Computed values

Task: estimate the MACE-MPA-0 (machine-learned potential) result for a neutral platinum-site vacancy (next to 3 Ge and 10 Pt) in Pt5Ge (space group C2/m) (36-atom supercell, Pt-rich conditions).
Answer: defect formation energy 0.6 eV

Task: estimate the PBEsol result for a thin (110)-oriented layer of BaVS3 (thickness ≈ 11 Å, Se substituted for the outermost S).
Answer: DOS within ~0.2 eV of EF 0.651 states/eV per atom, spin polarisation of the electronic states near the Fermi level 67.65 % and largest single-site spin moment (m_max) 0.642 μ_B

Task: estimate the r2SCAN result for Mg12Sc (space group I4/mmm).
Answer: DOS within ~0.4 eV of EF 0.439 states/eV per atom

Task: estimate the PBEsol result for RhCo2 (space group P4/nmm).
Answer: cell volume per atom 12 Å³ per atom

Q: What does LDA give for ZrSnSe3Te (space group Cc) (remark: doubtful: it includes the strain energy of another functional's geometry)?
A: The energy relative to the composition-weighted average of Zr2Se3Te and Sn2Se3Te in their Cc forms is 43.37 meV atom⁻¹.

Q: What does r2SCAN give for a thin (10-10)-oriented layer of YCuPb (thickness ≈ 8 Å, Au substituted for the outermost Cu) (remark: doubtful)?
A: The DOS within ~0.2 eV of EF is 0.512 states/eV per atom.

Q: What does HSE06 give for TlCO2H(001) surface (space group Pnna) (11.7 Å thick)?
A: The electron affinity (EA) is 2.8 eV.

Q: What does PBEsol give for C40 NbSi2(11-20) surface (6.4 Å thick)?
A: The surface energy per unit area is 2.3 J/m².

Experimentally, Co (cubic close-packed (fcc), nanocrystalline, Fm-3m) has an ordered moment of 1.8 μB (film, 21.6 nm, for Co, 300 K, SQUID magnetometry).
Task: estimate the r2SCAN result for Co (space group Fm-3m).
Answer: DOS within ~0.4 eV of EF 0.736 states/eV per atom, spin polarisation of the electronic states near the Fermi level -65.08 % and largest single-site spin moment (m_max) 1.911 μ_B

Q: What does PBEsol give for YNi4Sn6 (space group I-42m)?
A: The enthalpy of formation is -0.4 eV/atom.

Task: estimate the GAM result for Bi substituting for Si (site 1 of 4) in Ge3Si (space group P3m1) (1 in 12) (remark: doubtful).
Answer: total spin magnetic moment of the cell 0.250 μ_B and largest single-site spin moment (m_max) 0.017 μ_B

Q: What does r2SCAN give for ZrCoGe(100) surface (space group Pnma) (13.0 Å thick)?
A: The average distance from each atom to its closest neighbor is 2.450 Å, the slab thickness d between the centres of the outermost atoms is 12.73 Å and the min. internuclear distance is 2.269 Å.

Q: What does r2SCAN give for a neutral tungsten self-interstitial in Cs2WClBr5 (space group I4mm) (36 atoms per supercell, pure elements as reference)?
A: The defect formation energy is 2.7 eV.

Task: estimate the r2SCAN result for a palladium dopant on a silver site in Y4AgIn (space group P4/mmm) (1 out of 4).
Answer: a 3.570 Å, cell length c 13.21 Å, average of the 8 shortest interatomic distances from the doping site 3.070 Å and ΔV/V (per-atom volumes) -0.573 %

Q: What does r2SCAN+SOC give for WRu3(100) surface (space group I4/mmm) (3.8 Å thick)?
A: The work function Φ is 4.6 eV.

Q: What does optB88-vdW give for Tl2ZrBr6 (space group R-3)?
A: The enthalpy of formation is -1.6 eV/atom.

Q: What does TASK give for LaSeCl(100) surface (space group Pnma) (18.8 Å thick)?
A: The ionisation energy is 6.0 eV.

Task: estimate the r2SCAN result for Zr substituting for Hf in HfTaV2Ge2 (space group P4mm) (1 in 4).
Answer: a 3.632 Å, cell length c 7.181 Å, average of the 5 shortest interatomic distances from the doping site 2.707 Å and ΔV/V (per-atom volumes) 0.330 %

Task: estimate the MACE-MPA-0 (machine-learned potential) result for a hafnium dopant on a molybdenum site in TaWMo2Se8 (space group P-6m2) (1 out of 6) (remark: doubtful: it includes the strain energy of another functional's geometry).
Answer: substitutional energy -1.1 eV

Task: estimate the r2SCAN result for an antimony dopant on a manganese site in quadruple perovskite CaCu3Mn4O12 (1 out of 8).
Answer: largest single-site spin moment (m_max) 2.910 μ_B

Task: estimate the SevenNet-l3i5 (machine-learned potential) result for ordered In0.8Ga0.2As0.2Sb0.8 (space group I-4m2).
Answer: elastic stiffness coefficient c44 17.24 GPa, Poisson's ratio νH in the Hill approximation 0.325, HV (empirical estimate) 2.213 GPa, aggregate compressional wave velocity VP 3.241 km/s, transverse wave speed cT in a polycrystalline solid 1.652 km/s and θD from elastic constants 170.6 K

Q: What does PBEsol give for RhCu4Al5 (space group P4/m)?
A: The bulk modulus B0 is 148 GPa.

Task: estimate the RPA@r2SCAN result for ordered Al0.5Ga0.5B2 (space group Immm).
Answer: energy relative to the composition-weighted average of AlB2 and GaB2 in their P6/mmm forms 11.39 meV atom⁻¹

Q: What does MACE-MPA-0 (machine-learned potential) give for Ti4InSbN2(11-20) surface (space group P-6m2) (6.3 Å thick)?
A: The surface energy per unit area is 1.5 J/m².